## TiGeC$_{2}$ [#186]
PET-MAD-S 1.6 (machine-learned potential) results
Voigt–Reuss–Hill shear modulus: 79.25 GPa
aggregate Young's modulus Y (VRH): 204.3 GPa
elastic constant C$_{11}$: 295.4 GPa
elastic constant C$_{12}$: 90.21 GPa
elastic constant C$_{13}$: 108.8 GPa
elastic constant C$_{33}$: 246.2 GPa

## zinc-blende GaSb [F-43m]
MACE-MPA-0 (machine-learned potential) results
Voigt–Reuss–Hill shear modulus: 25.32 GPa
aggregate Young's modulus Y (VRH): 64.82 GPa
elastic constant C$_{11}$: 69.11 GPa
elastic constant C$_{12}$: 39.07 GPa
elastic constant C$_{44}$: 35.93 GPa
Poisson's ratio (Hill): 0.280
experiment: shear modulus = 34 GPa (polycrystal, 298 K), Young's modulus = 76 GPa (sphalerite), C11 = 88.42 GPa (zincblende, 298 K), C12 = 40.33 GPa (298 K, ultrasonic wave velocities), C44 = 43.2 GPa (zinc blende, 300 K), Poisson's ratio = 0.3 (sphalerite)

## Cr$_{2}$SO$_{9}$ [#65]
SevenNet-0 (machine-learned potential) results
Voigt–Reuss–Hill shear modulus: 86.34 GPa
aggregate Young's modulus Y (VRH): 207.9 GPa
Poisson's ratio (Hill): 0.204
v$_{L}$ (polycrystal): 8.450 km s⁻¹
aggregate shear-wave velocity V$_{S}$: 5.154 km s⁻¹
θ$_{D}$ from the mean sound velocity: 741.8 K

## YAlGa [#63]
SevenNet-l3i5 (machine-learned potential) results
Voigt–Reuss–Hill shear modulus: 21.94 GPa
aggregate Young's modulus Y (VRH): 59.60 GPa
Poisson's ratio (Hill): 0.358
v$_{L}$ (polycrystal): 4.500 km s⁻¹
aggregate shear-wave velocity V$_{S}$: 2.114 km s⁻¹
θ$_{D}$ from the mean sound velocity: 257.1 K